DFT results

DFT (PBE) gives fcc nickel a total magnetic moment per atom of 0.64 μB/atom. In experiments on it, the saturation moment per atom is 0.6 μB (bulk).
DFT (PBEsol) gives Sc₃YAl₂N₆ (scandium yttrium aluminum nitride) (space group No. 12) a mean distance between the yttrium site and the 6 closest atoms of 2.306 angstrom.
DFT (PBE) gives MnZnO₂ (manganese zinc oxide) (space group No. 6) (on the lattice of CoZnO2) a maximum atom-resolved spin moment of 4.551 Bohr magnetons.
PBE+U predicts that Li₂Co₃BiO₈ (lithium cobalt bismuth oxide) (space group No. 166) has a total magnetic moment per atom of 0.00 μB/atom.
PET-MAD-S 1.6 (machine-learned potential) gives Hf₃W₃Zr₂C₄ (hafnium tungsten zirconium carbide) (space group No. 156) (+3.6% biaxial strain in the (0001) plane) a mean atomic volume of 15.6 Å^3/atom.
HSE06@PBE predicts that Mg₄Sb₂O (space group No. 139) has a calculated band gap of 0.66 eV.
DFT (PBEsol) predicts that the Ir-Cu compound IrCu₇ (space group No. 123) (+1.5% uniaxial strain along [110], other dimensions held) has an average nearest-neighbor distance ⟨dNN⟩ of 2.542 angstrom, a minimum first-shell coordination distance d_min of Ir of 2.567 angstrom and a maximum first-shell bond length around iridium of 2.605 angstrom.
HSE06@PBE predicts that C (space group Fd-3m) (+2% biaxial strain in the (001) plane) has a calculated band gap of 4.52 eV. In experiments on unstrained C (diamond, Fd-3m), the band gap is 5.4 eV (300 K).
optB88-vdW predicts that SnGeSb₂Te₅ (space group No. 160) has a calculated direct band gap of 0.310 eV.
MACE-MPA-0 (machine-learned potential) predicts that the Li-Mg-Pb compound Li₂MgPb (space group No. 194) (remark: without LO-TO splitting) has a highest phonon wavenumber at q = 0 (without LO–TO splitting) of 352 1/cm.
PBE+U predicts that CaB₂CrO₆ (space group No. 148) has a formation enthalpy of -2.77 eV/atom.
rev-vdW-DF2 predicts that V2WMoTe8 (space group Pmm2) (+1.5% biaxial strain in the (010) plane) (remark: doubtful) has a mean density of states in a window of roughly ±0.4 eV centred on EF of 0.536 states/eV per atom and a total energy per atom referenced to zero strain of 4.626 meV atom⁻¹.
DFT-LDA predicts that BAlAsBi (space group No. 156) (on the lattice of BAlAsSb) has a frequency of the lowest Γ-point optical mode (negative values denote imaginary frequencies) of 23.37 1/cm.
DFT-LDA predicts that SiIn (space group No. 216) has a mean density of states in a window of roughly ±0.2 eV centred on EF of 0.644 states/eV per atom and an average Fermi velocity of 7.226 10⁵ m/s.
PBE+D3(BJ) predicts that MoReS₃Se (space group No. 156) (+3.6% biaxial strain in the (0001) plane) has a total magnetic moment per atom of 0.05 μB/atom.
DFT-LDA gives hcp yttrium (space group No. 194) (+1.5% uniaxial strain along [11-20]) a frequency of the lowest Γ-point optical mode (negative values denote imaginary frequencies) of 87.43 1/cm.
DFT (PBEsol) predicts that HfZrO₄ (hafnium zirconate) (space group No. 166) has a calculated direct band gap of 3.643 eV.
MACE-MPA-0 (machine-learned potential) predicts that KInSe2 (space group I-42d) has a mean atomic volume of 34.3 Å^3/atom. Experimentally, KInSe2 (C2/c) has a volume of 31.17 Å³/atom (diffraction).
r²SCAN+rVV10 gives rhombohedral chromic chloride (space group No. 148) (-0.75% uniaxial strain along [11-20]) a maximum atom-resolved spin moment of 2.697 Bohr magnetons, a total energy per atom referenced to zero strain of 0.264 meV atom⁻¹ and an applied uniaxial stress (σ > 0 for tension) of -0.522 GPa. Experiment gives CrCl3 (R-3) an ordered moment of 2.86 μB (for Cr, at 5.5 K, by neutron diffraction, on a single crystal).
r2SCAN meta-GGA predicts that ScGaAlN3 (space group P3m1) has a calculated band gap of 1.78 eV.
rigid-ion Morse (force field) predicts that Sr₂TiSnO₆ (strontium titanium tin oxide) (space group No. 83) (-1.5% biaxial strain in the (110) plane) (remark: doubtful) has a total energy per atom referenced to zero strain of 5.419 meV atom⁻¹ and a mean in-plane stress (negative in compression) of -4.668 GPa.
DFT (PBE) gives BaAg2ZrTe4 (space group Cmm2) (at 2 GPa) a maximum first-shell bond length around tellurium of 2.981 angstrom and a volumetric strain of -8.544 %.
DFT (PBE) gives YScO₃ (yttrium orthoscandate) (space group No. 140) a crystallographic density Dx of 4.805 g/cm³, an average nearest-neighbor distance ⟨dNN⟩ of 2.111 angstrom, an a-axis lattice constant of 5.626 angstrom, a c lattice constant of 7.942 angstrom and a mean distance between the yttrium site and the 4 closest atoms of 2.375 angstrom. In the lab, YScO3 (perovskite, Pnma) shows a density of 4.931 g/cm³ (from unit-cell volume).
DFT (PBE) gives PbBi₂ZrO₆ (lead bismuth zirconium oxide) (space group No. 155) (at 6 GPa) a directionally averaged hole effective mass (harmonic mean) of 0.680 m_0.